* LaY$_4$Al$_2$(10$\bar{1}$1) surface (R$\bar{3}$m), t$_{film}$ = 9.0 Å: PET-OMat-S (machine-learned potential) γ$_{surf}$ 0.96 J/m2
* LaFI2 (P63/mmc): SevenNet-0+D3(BJ) (machine-learned potential) volume per atom 30.7 A^3/atom
* NbW$_2$CrN$_2$ (P4mm): HSE06 hybrid DFT net spin moment 0.27 μ_B/atom
* MoNiSi(100) surface (Pnma), t$_{film}$ = 11.9 Å: HSE06 hybrid DFT computed E$_{gap}$ 0.00 eV
* CoIn$_6$Bi$_2$(10$\bar{1}$0) surface (P$\bar{6}$2m), t$_{film}$ = 13.8 Å: r2SCAN meta-GGA γ$_{surf}$ 0.32 J/m2
* PtAgCu5Al (R3m), (11-20) surface, 8.3 Å film: HSE06 hybrid DFT density of states within about 0.2 eV of the Fermi energy 0.304 states/eV per atom
* NbAuAl (P6$_3$/mmc), neutral $\mathrm{V_{Au}}$ center, supercell of 36 atoms: WC density of states within about 0.4 eV of the Fermi energy 0.774 states/eV per atom
* LiGaO2 (I-42d): r2SCAN+D3(BJ)-ATM volume per atom 10.6 A^3/atom; vs expt.: LiGaO2 (Pna21): volume 10.75 Å³/atom (diffraction)
* rhombohedral LaNiO$_3$, $\mathrm{Rh_{Ni}}$ center, x_Rh = 12.5%: r2SCAN meta-GGA lattice parameter a 5.500 Å, c-axis length 13.12 Å, average distance from the impurity site to the 6 nearest atoms 1.996 Å, change in average atomic volume 3.072 %
* In$_5$Al$_3$As$_4$Sb$_4$ (R3m), $\mathrm{Te_{Sb}}$ center (site 4 of 4), 1 of 12 replaced: DFT-LDA (remark: doubtful: it includes the strain energy of another functional's geometry) ΔE$_{sub}$ 0.26 eV
* NbRh (P2/m): GGA-PBEsol density of states within about 0.2 eV of the Fermi energy 0.994 states/eV per atom
* CaSiN$_2$ (I$\bar{4}$2d), $\mathrm{Bi_{Si}}$ center, 1 of 16 replaced: OFR2 (remark: doubtful: it includes the strain energy of another functional's geometry) ΔE$_{sub}$ 6.77 eV
* Sn3S4Se2 (R3): MS-PBEl (remark: doubtful) hole effective mass m$_h$* harmonically averaged over directions 0.654 mₑ
* CaIn3 (P63/mmc): r2SCAN meta-GGA lattice parameter a 6.792 Å, c-axis length 5.188 Å
* Ni$_4$Cu$_3$Al(100) surface (I4/mmm), t$_{film}$ = 7.2 Å: HSE06 hybrid DFT E$_{vac}$ − E$_F$ 4.65 eV
* Pt$_4$In, thin film exposing the (100) face, ~9 Å thick ({310} of the parent cubic lattice), outermost Pt replaced by Pd: HSE06 hybrid DFT computed E$_{gap}$ 0.00 eV